With PET-OMat-S (machine-learned potential), we obtain for Cd₂SnS₃ (No. 164) (remark: without LO-TO splitting) a highest Γ-point phonon frequency of 236 1/cm.
Calculations on PbSnC₂ (No. 115) with DFT (LDA) (remark: without LO-TO splitting) yield a highest Γ-point phonon frequency of 594 1/cm.
With PET-OMat-S (machine-learned potential), we obtain for RuFe₃C₄ (No. 146) (remark: without LO-TO splitting) a highest Γ-point phonon frequency of 762 1/cm.
Calculations on ordered ZnS₀.₅Te₀.₅ (No. 156) with MACE-MPA-0 (machine-learned potential) (remark: without LO-TO splitting) yield a highest Γ-point phonon frequency of 259 1/cm.
Calculations on a 2D sheet of TaS₂ (tantalum disulfide) (under an in-plane biaxial strain of -2.4%) with PET-OMAD-S (machine-learned potential) (remark: without LO-TO splitting) yield a highest Γ-point phonon frequency of 388 1/cm.
Calculations on zinc-blende Si₀.₅Ge₀.₅ (ε_biax = +3.6% in the (110) plane) with GFN1-xTB (tight binding) (remark: without LO-TO splitting) yield a highest Γ-point phonon frequency of 315 1/cm. Experimentally, Si0.5Ge0.5 (diamond-type random alloy, Fd-3m) has a highest zone-centre phonon of 490 cm⁻¹ (film, 300 K, Raman scattering).
With DFT (PBEsol), we obtain for Ga₂AlAs₃ (No. 44) (ε_biax = +0.8% in the (001) plane) (remark: without LO-TO splitting) a highest Γ-point phonon frequency of 351 1/cm.
With PET-OMat-S (machine-learned potential), we obtain for TiRuNiIr (P4mm) (remark: without LO-TO splitting) a highest Γ-point phonon frequency of 243 1/cm.